With r2SCAN+rVV10, we obtain for PdLiNaH6 (F-43m) a magnetization M of 0.0 μB per atom. With optB86b-vdW, we obtain for RuBeNOF5 (P-1) a theoretical energy band gap of 2.1 eV. With PBEsol, with HSE06's band energies, we obtain for Zn4SrBaP4 (P-3m1) (carriers: electrons) a share of electron resistivity from LA and TA phonon scattering (nearest 5%) of 5 % and a DOS effective mass m*_d of electrons with HSE06 band energies of 1.48 m_0. With r2SCAN, we obtain for SnGaSbO6 (P4_2nm) an optical dielectric constant calculated with r2SCAN of 4.08. With r2SCAN+U, we obtain for K5CuO4 (P2_12_12_1) a mean atomic volume of 23 Å3/atom. With HSE06, we obtain for ordered Mg0.875Cd0.125O (R-3m) a ρ_calc of 4.37 g cm⁻³ and a decomposition energy ΔE_d (compound minus competing phases) of 28 meV per atom. Experimentally, Sb2O3 (Fd-3m) has a bulk modulus of 20 GPa (powder, X-ray diffraction in a diamond anvil cell). With r2SCAN+rVV10, we obtain for diantimony trioxide (Sb2O3) (Fd-3m) a bulk modulus B_0 of 25 GPa. Calculations on a (001)-oriented surface of ordered Ta0.5Nb0.5Ni3 (Pmm2) (spin-paired calculation) with r2SCAN yield a surface energy of 2.4 J m-2. Calculations on BiGaSb2O8 (C2/c) with r2SCAN yield a ρ_calc of 7.58 g cm⁻³, a decomposition energy ΔE_d (compound minus competing phases) of 4 meV per atom and a cohesive energy (E_coh) of 4.40 eV/atom. With r2SCAN, we obtain for alpha-strontium metatantalate a magnetization M of 0.0 μB per atom. Calculations on AlYBa2O5 (P2_1/c) with r2SCAN yield a theoretical energy band gap of 4.5 eV. With HSE06, we obtain for ordered Ga0.75Al0.25N (Cm) a magnetization M of 0.0 μB per atom. Calculations on Ta5ZrC5 (C2/m) with r2SCAN yield a relative spread of the superconducting gap Δ_k across the Fermi surface in r2SCAN of 67 %, a ξ_0 (clean limit, r2SCAN) of 442 nm, a defect-free London length λ_L with the r2SCAN functional of 61 nm, a λ_ep⟨(ħω)²⟩ with the r²SCAN functional of 803 meV² and a logarithmic moment ω_log of the Eliashberg spectral function at the r2SCAN level of 24.6 meV. With r2SCAN, we obtain for ordered Mg0.5Zn0.5Cl2 (I4_1cd) a shear modulus of 4 GPa and a Young's modulus of 10 GPa. Calculations on CaZr2NbIn2 (P4/mmm) with PBEsol yield a mean atomic volume of 23 Å3/atom. With r2SCAN, we obtain for thallous oxide (Tl2O) (R-3m) a shear modulus of 10 GPa and a Young's modulus of 26 GPa.